Calculated properties

With OFR2, we obtain for monoclinic Cu₂SiS₃ (+5.4% shear strain between [010] and [100]) a calculated band gap Eg of 1.27 eV. In the lab, unstrained Cu2SiS3 (Cc) shows a band gap of 2.56 eV (powder).

Calculations on Nb₄Cu (Fmmm) with HSE06 hybrid DFT yield a calculated band gap Eg of 0.00 eV.

Calculations on Nb₃W₂Mo (P2/m) (+2.25% uniaxial strain along [001]) with DFT (PBEsol) yield a calculated band gap Eg of 0.00 eV.

Calculations on Cd₂Hg₃S₃Se₂ (Imm2) (+1.2% biaxial strain in the (001) plane) with optB88-vdW yield a calculated band gap Eg of 0.00 eV.

With GW (G0W0@r²SCAN), we obtain for AgIn₂AsS₂ (I4̄m2) a calculated band gap Eg of 0.60 eV.

With HSE06 hybrid DFT, we obtain for ZrTaV₂Ge₂ (P4mm) a calculated band gap Eg of 0.00 eV.

Calculations on KRb₃Sr₄Bi₂As₂ (Imm2) with DFT (PBEsol) yield a calculated band gap Eg of 0.69 eV.

With HSE06 hybrid DFT, we obtain for magnetite (Fe3O4) (Fd-3m) (-3% uniaxial strain along [001]) a calculated band gap Eg of 0.00 eV.